According to PBE, skutterudite RhSb₃ has a ρ_calc of 7.566 g/cm^3, an average nearest-neighbour interatomic distance of 2.642 Å, an a-axis lattice constant of 9.368 Å and an avg. NN distance at the Rh site (6 neighbors) of 2.642 Å. Measurements on it find a density of 7.9 g/cm³ (skutterudite, 298 K, X-ray density) and a = 9.229 Å (skutterudite, 300 K, powder XRD Rietveld).
According to PBEsol, rock-salt RbH (space group Fm-3m, cubic) (-2% biaxial strain in the (001) plane) has a ρ_calc of 2.884 g/cm^3, an average nearest-neighbour interatomic distance of 2.894 Å, a shortest Rb–neighbor distance in the first coordination shell of 2.894 Å, a maximum distance from Rb to its first-shell neighbors of 2.972 Å and a relative change in the (001) interplanar spacing of 0.625 %. In the lab, unstrained RbH (rock salt, Fm-3m) shows a density of 2.6 g/cm³ (direct determination).
At the r2SCAN level, tetragonal Cr-Ga compound Cr₂Ga (space group I4/mmm, tetragonal) shows a ρ_calc of 7.880 g/cm^3, an average nearest-neighbour interatomic distance of 2.441 Å, an a-axis lattice constant of 2.942 Å, a length of lattice vector c of 8.460 Å and an avg. NN distance at the Ga site (14 neighbors) of 2.707 Å.
According to r2SCAN, tetragonal BaAg₂O₂ (barium silver oxide) (space group I4₁/amd, tetragonal) has a ρ_calc of 6.898 g/cm^3, an average nearest-neighbour interatomic distance of 2.178 Å, an a-axis lattice constant of 5.856 Å, a length of lattice vector c of 10.81 Å and an avg. NN distance at the Ba site (2 neighbors) of 2.581 Å.